Computed values

PBEsol predicts that a (100)-oriented tetragonal RhSrGe₃ surface (I4mm) (film thickness 4.4 Å) has a work function of 3.91 eV.

r²SCAN gives trigonal TcCs₂F₆ (P3̄m1) a density of states within about 0.4 eV of the Fermi level of 0.934 states/eV per atom.

WC predicts that a neutral Ni-on-Mg antisite defect in rhombohedral GaNiMgSr (R3m) (32 atoms/cell) has a density of states within about 0.4 eV of the Fermi level of 0.662 states/eV per atom.

r²SCAN gives neutral interstitial Al in orthorhombic Al₄CuIr₃La₂ (C222) (30-atom host supercell, chemical potentials taken from the elemental phases) a formation energy of 1.43 eV.

HSE06 predicts that a (101̄0)-oriented C14 Mn₂Nb surface (film thickness 8.2 Å) has a density of states within about 0.2 eV of the Fermi level of 0.779 states/eV per atom.

LDA predicts that a 2D slab of monoclinic aluminum monotelluride (C2/m) (1L nanosheet) has an ionization potential of 5.22 eV.

HSE06 gives trigonal Zn₂CdMgTe₄ (P3m1) a formation energy of -0.70 eV per atom.

r²SCAN gives cubic ZnRa₂TeO₆ (Fm3̄m) a lattice constant a of 8.277 Å.

When undoped CuScO2 (3-layer polytype, R-3m) is measured, the optical gap is 3.88 eV (powder, UV-vis absorption spectra). PBEsol gives substitutional Fe on the Cu site in delafossite CuScO₂ (R3̄m) (1 of 7 replaced) (remark: doubtful: the run may have ended in a false, metastable or unconverged electronic or spin state) a calculated widest gap near the Fermi level of 0.653 eV and a calculated gap between filled and empty levels of 0.000 eV.

r2SCAN+rVV10 gives rhombohedral Ni₉W₄ (R3̄m) a calculated band gap of 0.00 eV.

r2SCAN+rVV10 gives a (101̄0)-oriented trigonal CrTaN surface (P31m) (film thickness 17.5 Å) (remark: doubtful: a missing or small moment may come from starting with too little spin, or none) a density of states within about 0.2 eV of the Fermi level of 0.692 states/eV per atom.

SCAN predicts that substitutional Hf on the Ta site (site 2 of 2) in monoclinic NbTaP₂ (C2) (1 of 9 replaced) has a calculated gap between filled and empty levels of 0.000 eV.

HSE06 gives tetragonal AuPtSc (I4mm) a density of states within about 0.4 eV of the Fermi level of 0.385 states/eV per atom.

vdW-DF predicts that a (112̄0)-oriented hexagonal Ni₃GeSi surface (P6̄m2) (film thickness 9.5 Å) (remark: doubtful: it includes the strain energy of another functional's geometry) has a surface energy of 1.41 J/m².

LDA predicts that the (11-20) surface of Mo2Ru4CuAl (R-3m) (10.6 Å film) has a density of states within about 0.2 eV of the Fermi level of 0.601 states/eV per atom.

r²SCAN predicts that a neutral Ni vacancy in tetragonal NiPd₂ (I4/mmm) (27 atoms/cell) has a mean outward shift of the defect site's first shell of neighbours of -0.025 Å and a largest shift of a host atom of 0.067 Å.

LDA gives the (11-20) surface of Y2TeS (P63/mmc) (4.0 Å film) a work function of 3.90 eV.

PBEsol predicts that tetragonal AgMg₃Ba₄ (P4/mmm) has a density of states within about 0.4 eV of the Fermi level of 0.951 states/eV per atom.

MACE-MPA-0 (machine-learned potential) predicts that trigonal Zn₂HgSe₂Te (P3m1) has a volume of 28.0 Å³ per atom.

HSE06 gives monoclinic Al₁₁RuY (C2/m) a density of states within about 0.4 eV of the Fermi level of 0.344 states/eV per atom.

Experimentally, Ti2CSn (P63/mmc) has a shear modulus of 83.9 GPa, a Young's modulus of 207.4 GPa and a Poisson's ratio of 0.24. r²SCAN predicts that monoclinic Ti₂CSn (C2/m) has a density of states within about 0.4 eV of the Fermi level of 0.607 states/eV per atom, a shear modulus (Hill average) of 70.87 GPa, a Young's modulus (Hill average) of 181.6 GPa, a Poisson's ratio (Hill average) of 0.281, a longitudinal speed of sound in a polycrystal of 6.111 km/s and a transverse speed of sound in a polycrystal of 3.372 km/s.

MGGAC gives a thin (010)-oriented layer of NiNb₅ (film thickness ~13 Å, {110}-oriented with respect to the parent cubic axes) a density of states within about 0.2 eV of the Fermi level of 1.161 states/eV per atom.

r2SCAN-L gives Sc substituting for Ir in Ir (I4/mmm) (1 in 36) (remark: doubtful: it includes the strain energy of another functional's geometry) a substitution energy of -2.42 eV.

r2SCAN+SOC gives Bi substituting for Hf (15-fold site) in Hf3AlN (Cmcm) (1 in 18) (remark: doubtful: it includes the strain energy of another functional's geometry) a substitution energy of 3.54 eV.